Y2FeC2 (C2/m) (+3% biaxial strain in the (001) plane, other dimensions held) was studied in PBEsol+DMFT, where its maximum dynamically screened moment of a d shell in the paramagnetic state equals 0.670 μB, its max. d-shell μ_inst equals 1.847 μB and its quasiparticle mass enhancement 1/Z equals 1.752.
InAl₅As₃Bi₃ (P3m1, no. 156) was studied in DFT-PBEsol, where its volume equals 28.1 Å³/atom.
Within MACE-MPA-0 (machine-learned potential), Ti₅Ru₆Al (Immm, no. 71) is found to have a volume of 14.4 Å³/atom.
As measured, C12H4I4O2S4 (P-1) at ambient pressure has a volume of 17.76 Å³/atom (300 K, diffraction). Within rVV10, C₁₂H₄I₄O₂S₄ (P1̄, no. 2) (P = 3 GPa) is found to have a volume of 14.8 Å³/atom.
MnIrCoSn (F-43m) was studied in DFT-r2SCAN, where its density of states within about 0.2 eV of the Fermi energy equals 0.271 states/eV per atom, its mean Fermi velocity ⟨vF⟩ equals 6.548 10⁵ m/s, its spin polarisation in the vicinity of the Fermi level equals 61.79 % and its highest spin magnetic moment among all atomic sites equals 3.542 μB.
MgSc4Ir2 (R-3m) was studied in DFT-r2SCAN, where its density of states within about 0.2 eV of the Fermi energy equals 0.827 states/eV per atom, its Hill-averaged shear modulus GH equals 21.72 GPa, its Hill-averaged Young's modulus equals 61.02 GPa, its C11 equals 128.0 GPa, its C12 equals 91.81 GPa and its C13 equals 97.42 GPa.
Within HSE06+D3, Xe (P6₃/mmc, no. 194) (P = 1.5 GPa) is found to have a volume of 51.3 Å³/atom.
As measured, CdSe (P63mc) has a volume of 28.05 Å³/atom (diffraction). wurtzite CdSe (P6₃mc, no. 186) was studied in Stillinger-Weber (force field), where its volume equals 27.7 Å³/atom.
Within HSE06+D3, C₆H₈B₂Te₄ (P1̄, no. 2) (P = 2 GPa) is found to have a computed electronic band gap of 1.89 eV.
Within LAK, Al₄CO₄ (Cmc2₁, no. 36) (+4.5% shear, axes [010] and [100]) is found to have a median energy of optical transitions of 10.07 eV.
Within DFT-r2SCAN, Bi₂SeO₆ (Cmce, no. 64) is found to have an E_f of -0.98 eV/atom.
Within DFT-PBEsol, Ti₂SiGeO₈ (I4̄m2, no. 119) is found to have a hole effective mass (harmonic mean over directions) of 2.000 m0, a Hill-averaged shear modulus GH of 91.27 GPa, a Hill-averaged Young's modulus of 241.5 GPa, a C11 of 365.3 GPa and a C12 of 119.7 GPa.
Within WC, LaAu₂Li₂ (I4/mmm, no. 139) (under biaxial strain of +1.6% in the (001) plane) is found to have a density of states within about 0.2 eV of the Fermi energy of 0.487 states/eV per atom.
In experiments on unstrained GeSe (Pnma), the density is 5.6 g/cm³. GeSe (P6₃/mmc, no. 194) (under biaxial strain of -2.4% in the (101̄0) plane) was studied in DFT-r2SCAN, where its lattice parameter c equals 6.882 Å, its calculated density equals 5.710 g/cc, its mean nearest-neighbor separation equals 2.791 Å, its shortest Se–X distance (X in the first shell) equals 2.791 Å, its longest center-to-vertex distance in the Se coordination polyhedron equals 2.848 Å and its out-of-plane strain normal to (101̄0) equals 2.331 %.
Within DFT-HSE06, AuCd-type MoPt is found to have a volume of 14.9 Å³/atom.
Within SevenNet-0 (machine-learned potential), La2CdS4 (Fd-3m) is found to have a bulk modulus of 48 GPa.
Within TASK, V2Re2STe7 (P3m1) is found to have a density of states within about 0.4 eV of the Fermi energy of 0.389 states/eV per atom, a spin polarisation in the vicinity of the Fermi level of 75.76 % and a highest spin magnetic moment among all atomic sites of 1.788 μB.
Br (Cmce, no. 64) (P = 4 GPa) was studied in DFT (LDA), where its effective mass of electrons equals 0.62 m0.
Within DFT-r2SCAN, MnRuPt₂Ni₂ (P2/m, no. 10) (remark: doubtful: it includes the strain energy of another functional's geometry) is found to have an E_f of -0.10 eV/atom.
Within DFT-HSE06, ZrAuSb (Pnma, no. 62) is found to have a density of states within about 0.4 eV of the Fermi energy of 0.302 states/eV per atom.
Fe₂NiAlC (P4/mmm, no. 123) was studied in DFT-PBEsol (remark: without LO-TO splitting), where its top zone-centre optical mode equals 722 1/cm.
Within DFT-PBEsol, CoNi₂CuSn₄ (P3m1, no. 156) is found to have a volume of 17.0 Å³/atom.
Within GFN1-xTB (tight binding), Ga2In4P5As (P3m1) (remark: without LO-TO splitting) is found to have a top zone-centre optical mode of 370 1/cm.
SrPtMnGe₂ (I4̄m2, no. 119) was studied in DFT-PBEsol (remark: doubtful), where its MCA energy (positive for easy-axis anisotropy) equals -0.039 meV atom⁻¹ and its magnetocrystalline anisotropy energy per unit volume (positive values favor an easy axis) equals -0.326 MJ/m³.
Within r2SCAN+rVV10, In2SnF4 (I4/mmm) is found to have a hole effective mass (harmonic mean over directions) of 1.039 m0 and a median energy of optical transitions of 3.514 eV.
Al5Ag (Pmma) was studied in PET-OMat-S (machine-learned potential), where its E_f equals 0.02 eV/atom.
Au₂InBS₄ (I4̄, no. 82) was studied in DFT-PBEsol, where its density of states within about 0.2 eV of the Fermi energy equals 0.051 states/eV per atom.
Within DFT-r2SCAN, Pt3NiZn (Cmcm) (spins alternating (001) planes) is found to have a volume of 14.0 Å³/atom.
Experiment gives Mg2FeH6 (Fm-3m) a volume of 7.38 Å³/atom (diffraction). Within BLYP, Mg₂FeH₆ (Fm3̄m, no. 225) is found to have a volume of 7.5 Å³/atom.
SrPtSbAs (P1̄, no. 2) was studied in PET-OMAD-S (machine-learned potential), where its Hill-averaged shear modulus GH equals 21.50 GPa, its Hill-averaged Young's modulus equals 58.80 GPa, its highest Gamma-point phonon wavenumber of the calculated cell equals 206.0 1/cm, its energy difference ΔE with respect to the Amm2 ordered configuration equals -3.818 meV atom⁻¹, its Poisson's ratio (Voigt–Reuss–Hill average) equals 0.368 and its longitudinal wave speed cL in a polycrystal equals 3.514 km/s.
CdZn₂HgSe₄ (I4̄, no. 82) was studied in DFT-PBEsol, where its volume equals 25.3 Å³/atom.
Cs₂Cu₂HfSe₄ (C222, no. 21) was studied in DFT-r2SCAN, where its E_f equals -1.17 eV/atom.